Simulation summary

Ta2Zn3O8 [No. 15] / HSE06 / calculated smallest direct gap 5.46 eV / calculated band gap with SOC 5.46 eV [experiment: band gap = 4.5 eV (powder, UV-Vis diffuse reflectance)]
CdHg2SeS2 [No. 36] / HSE06 / calculated smallest direct gap 0.83 eV / calculated band gap with SOC 0.79 eV
gamma-indium(III) selenide / HSE06 / calculated smallest direct gap 1.98 eV / calculated band gap with SOC 1.89 eV [experiment: band gap = 1.81 eV (γ)]
InAlAs2 [R3m] / HSE06+D3 / calculated smallest direct gap 1.58 eV / crystallographic density D_x 4.92 g/cm^3 / energy above the lowest-energy combination of other phases 26 meV per atom
InAsS [No. 11] / HSE06 / calculated smallest direct gap 1.47 eV
GaSmTe2 [No. 11] / HSE06 (remark: 4f levels left out) / calculated smallest direct gap 1.37 eV / calculated band gap with SOC 1.21 eV
cubic dicalcium silicide / HSE06 / calculated smallest direct gap 1.06 eV [experiment: Ca2Si (Pnma): band gap = 0.9 eV (298 K)]
Bi4GeSe7 [No. 164] / HSE06 / calculated smallest direct gap 0.90 eV / calculated band gap with SOC 0.27 eV
Na4WO5 [P-1] / HSE06 / calculated smallest direct gap 5.07 eV
V3HfO9 [No. 14] / r2SCAN+U / calculated smallest direct gap 1.99 eV
ZnBaOTe [No. 63] / HSE06 / calculated smallest direct gap 2.55 eV / calculated band gap with SOC 2.21 eV
Ba4SbAsO [No. 107] / HSE06 / calculated smallest direct gap 1.20 eV
ZrP2O6F2 [No. 164] / HSE06 / calculated smallest direct gap 6.02 eV
AuPrTe2 [No. 57] / HSE06 (remark: 4f levels left out) / calculated smallest direct gap 1.18 eV / calculated band gap with SOC 0.95 eV
ordered ZnSe0.2S0.8 [No. 82] / r2SCAN / calculated smallest direct gap 2.51 eV
Na2Y2P2O12S [No. 9] / r2SCAN / calculated smallest direct gap 5.58 eV
AgPS [No. 82] / HSE06 / calculated smallest direct gap 2.40 eV / calculated band gap with SOC 2.17 eV
SnPbTe2 [No. 123] / HSE06 / calculated smallest direct gap 0.36 eV / calculated band gap with SOC 0.00 eV
TcCu2Cl6 [No. 148] / HSE06 / calculated smallest direct gap 1.93 eV
orthorhombic calcium metagermanate perovskite / HSE06 / calculated smallest direct gap 3.98 eV / crystallographic density D_x 5.17 g/cm^3 / energy above the lowest-energy combination of other phases 95 meV per atom [experiment: density = 5.17 g/cm³ (perovskite)]
Zn2InPN4 [Pmn21] / HSE06 / calculated smallest direct gap 2.88 eV
langasite-type CNGS / HSE06 / calculated smallest direct gap 5.41 eV
KZnAs [P63/mmc] / r2SCAN+rVV10 / calculated smallest direct gap 0.88 eV
PtZnO3 [No. 148] / HSE06 / calculated smallest direct gap 3.46 eV